crystal	space group	case	method	remark	result	observed
beta-yttrium pyrosilicate	C2/m	neutral O_i, relative to the pure elements, supercell of 33 atoms	MACE-MPA-0 (machine-learned potential)	-	formation energy E_f 1.23 eV	-
Al4B4N4SbAs3	P-6m2	-	PBE+D3(BJ)	doubtful: the cell and its end members may not have kept one structure	AlBNAs–AlBNSb mixing energy (P-6m2 endmembers as reference) 0.403 meV per atom	-
PbF2 (lead(II) fluoride)	Fm-3m	(111) slab, slab thickness = 3.4 Å	HSE06@PBE	-	theoretical bandgap 4.90 eV	bulk PbF2 (cubic, Fm-3m): band gap = 5.0 eV
WPtNi	Imm2	-	PBE	-	density of states within about 0.2 eV of the Fermi energy 0.582 states/eV per atom; mean Fermi speed 4.584 10⁵ m/s	-
SnW3S4Se4	P-6m2	-	rVV10	doubtful: the cell and its end members may not have kept one structure	WSSe–SnSSe mixing energy (P-6m2 endmembers as reference) 56.70 meV per atom	-
ordered GaAlSe1.5S1.5	P1	Cl_S (next to 2 Al and 1 Ga), x_Cl = 11.1%	PBE	-	theoretical largest gap near EF 0.866 eV; theoretical E_gap (HOMO-LUMO) 0.000 eV	-
fcc aluminum	-	-	PBE	-	bulk elastic modulus 77 GPa	bulk modulus = 75.2 GPa
CoNi2	P-3m1	(0001) slab, slab thickness = 12.0 Å	r2SCAN	-	net magnetization 1.11 μ_B/atom	-
TiO2 (titanium dioxide)	I-42d	-	PBEsol	-	highest zone-center phonon frequency of the computed cell 997.4 cm-1	-
Ni7Si4	P-6m2	-	MACE-MPA-0 (machine-learned potential)	-	bulk elastic modulus 180 GPa	-
MgZnCd2O4	Amm2	-	PBEsol+D3	-	theoretical bandgap 0.59 eV	-
SnC (tin carbide)	P3m1	(11-20) slab, slab thickness = 7.2 Å	MACE-MPA-0 (machine-learned potential)	-	specific surface energy 0.70 J/m2	-
MnP-type chromium phosphide	Pnma	(100) slab, slab thickness = 5.3 Å	PBEsol	doubtful	density of states within about 0.2 eV of the Fermi energy 1.077 states/eV per atom	-
In2Ga3AlN6	P3m1	neutral Al_In (site 2 of 2), relative to the pure elements, supercell of 36 atoms	PET-OMat-S (machine-learned potential)	-	formation energy E_f -3.42 eV	-
low quartz (silica)	-	(0001) slab, slab thickness = 5.5 Å	HSE06@PBE	-	theoretical minimum vertical band gap 5.392 eV	bulk SiO2 (P42/mnm): optical gap = 8.75 eV (single crystal, 290 K, optical absorption threshold)
NiAg3	Pm-3m	-	PBEsol	-	theoretical bandgap 0.00 eV	-
TiRu2Cu	P4/mmm	(110) slab, slab thickness = 4.3 Å	r2SCAN	-	theoretical bandgap 0.00 eV	-
rhombohedral germanium telluride	-	Al_Ge, 1 out of 16	MACE-MPA-0 (machine-learned potential)	-	substitution energy -0.13 eV	-
Si3CGe2	I-4m2	(100) slab, slab thickness = 5.4 Å	LDA	doubtful: it includes the strain energy of another functional's geometry	specific surface energy 1.32 J/m2	-
TiAl2	I4_1/amd	(001) slab, slab thickness = 6.0 Å	revPBE	doubtful: it includes the strain energy of another functional's geometry	specific surface energy 1.45 J/m2	-
chalcopyrite lithium indium telluride	-	neutral H_i, 32 atoms/cell	LDA	-	theoretical largest gap near EF 1.146 eV; theoretical E_gap (HOMO-LUMO) 0.000 eV	undoped LiInTe2 (tetragonal, I-42d): band gap = 1.5 eV (direct)
TaSi2 (tantalum disilicide)	-	(0001) film, film thickness ~9 Å	LDA	-	workfunction 4.26 eV	-
ordered Ga0.25Al0.75P0.25Sb0.5As0.25	Pm	-	r²SCAN+rVV10	doubtful: it includes the strain energy of another functional's geometry	GaAl3PAs3–GaAl3PSb3 mixing energy (Pm endmembers as reference) 4.975 meV per atom	-
KNiS2	C2/c	(001) surface, 10.2 Å film	r2SCAN	-	density of states within about 0.2 eV of the Fermi energy 0.734 states/eV per atom	-
RbBr	Pm-3m	(110) surface, 22.4 Å film	PBE+D3(BJ)	doubtful: it includes the strain energy of another functional's geometry	specific surface energy 0.28 J/m2	-
alpha-quartz germania	-	H_O, 1 out of 18	PBEsol	-	total spin moment per cell 1 μ_B; largest local spin magnetic moment μ_spin 0.100 μ_B	-
B2 NiAl	Pm-3m	(110) surface, 12.1 Å film	AM05	doubtful: it includes the strain energy of another functional's geometry	specific surface energy 2.01 J/m2	-
ordered KTa0.5Nb0.5S3	Pm	-	HSE06@PBE	-	theoretical bandgap 1.07 eV	-
W2MoSi6	C222	-	PBE	-	lattice parameter along the a axis 4.613 angstrom; cell parameter along the b axis 7.998 angstrom; lattice parameter c 6.633 angstrom; density 8.579 g/cm³; avg. NN distance rNN 2.573 angstrom; mean Si–neighbor distance (10 nearest neighbors) 2.630 angstrom	-
In2AlN3	Cmc2_1	(100) slab, slab thickness = 5.1 Å	PBE	-	EA 4.47 eV	-
MgGeFe4O8	F-43m	neutral V_Fe, 28 atoms/cell	WC	-	density of states within about 0.4 eV of the Fermi energy 0.452 states/eV per atom; spin polarization near EF -68.50 %; total spin moment per cell 28.13 μ_B; largest local spin magnetic moment μ_spin 3.898 μ_B	-
CdZnW2O8	P2	neutral Li interstitial, 24-atom cell	RPBE	-	theoretical largest gap near EF 2.876 eV; theoretical E_gap (HOMO-LUMO) 0.000 eV	-